DFT results

Crystal; Space group; Case; Theory; Remark; Result; lab value
IrLi; P-6m2, no. 187; -; DFT-PBE; -; "density of states within about 0.2 eV of the Fermi energy 0.653 states/eV per atom; unscreened plasma energy averaged over polarisation directions 6.977 eV; free-carrier plasma energy in the ab plane 8.538 eV; c-axis Drude plasma frequency 0.506 eV; (ρλ)_avg over directions 8.015 10⁻¹⁶ Ω m²; product of resistivity and electron mean free path in the ab plane 5.361 10⁻¹⁶ Ω m²"; -
MoReS4; -; two-dimensional (2D) nanosheet; DFT-PBEsol; -; formation enthalpy -0.7 eV per atom; -
thortveitite-type Mg2As2O7; C2/m; -; DFT-PBEsol; -; calculated band-gap energy 3.2 eV; -
CCrNTi; Cm, no. 8; +2.4% (001) biaxial strain; DFT-PBEsol; -; volume per atom 9 Å3/atom; -
alpha-F2Pb; Pnma, no. 62; -1% (010) biaxial strain; SevenNet-0 (machine-learned potential); -; volume per atom 17 Å3/atom; unstrained F2Pb (Pnma): volume 16.01 Å³/atom (diffraction)
AuI; P42/ncm, no. 138; -; r²SCAN+rVV10; -; calculated band-gap energy 1.6 eV; -
F8Li2Mg3; R-3m, no. 166; -; LDA+U; doubtful; harmonic mean of the directional hole effective masses 3.760 m0; -
AlCoNi; P3m1, no. 156; -; SevenNet-0 (machine-learned potential); -; volume per atom 12 Å3/atom; -
Al3Ga2InP6; Pm, no. 6; -; DFT-PBEsol; doubtful; conduction-band effective mass 0.39 m0; -
Hf3N8Si3; Pm, no. 6; -; GLLB-SC; -; conduction-band effective mass 0.68 m0; -
K2NbO6Ta; P4/mmm, no. 123; -; AM05; -; volume per atom 13 Å3/atom; -
Cu2CoNi; Fm-3m; at 6 GPa; DFT (LDA); -; volume per atom 10 Å3/atom; -
GaInSb2; Cm, no. 8; -; PET-MAD-S 1.6 (machine-learned potential); -; bulk modulus K 47 GPa; -
CdLi2O4Si; C2/m, no. 12; -2.4% (001) biaxial strain; HSE06@PBE; -; calculated smallest valence-to-conduction band gap at the same k-point 4.284 eV; -
L12 Pt3Fe; Pm-3m; -; LDA (VWN); not the ground state; magnetic moment per atom 1.1 μB per atom; Fe0.25Pt0.75 (alloy, Fm-3m): saturation moment per atom 0.94 μB (4.2 K, magnetization)
KLaO6Zr2; Amm2, no. 38; -; DFT-PBE; -; formation enthalpy -3.2 eV per atom; -
InN5Sc3Y; R3m, no. 160; -; PET-OMat-S (machine-learned potential); -; lowest zone-centre optic mode frequency (negative when imaginary) 88.45 cm⁻¹; -
Fe2Ni; Fm-3m, no. 225; -; DFT-PBEsol; -; lowest zone-centre optic mode frequency (negative when imaginary) 197.7 cm⁻¹; -
MoSiTi; P-62m, no. 189; -; PET-OMat-S (machine-learned potential); -; formation enthalpy -0.6 eV per atom; -
GaP; R-3m; -1% biaxial strain in the (11-20) plane; DFT-PBEsol; -; calculated band-gap energy 0.7 eV; GaP (F-43m): band gap 2.25 eV (p-type)
rock salt IRb; -; -; rSCAN; -; volume per atom 51 Å3/atom; volume 49.47 Å³/atom (diffraction)
CdGaLa2; Amm2, no. 38; -; PET-OMAD-S (machine-learned potential); doubtful: it relaxed to a cell whose proportions differ from the given one's by over 8%; lowest zone-centre optic mode frequency (negative when imaginary) 44.74 cm⁻¹; -
Ge4SeTe3; C2/m, no. 12; -; PET-MAD-S 1.6 (machine-learned potential); -; bulk modulus K 52 GPa; -
O6PbSr2Zr; Amm2, no. 38; -; CHGNet 0.3.0 (machine-learned potential); -; volume per atom 15 Å3/atom; -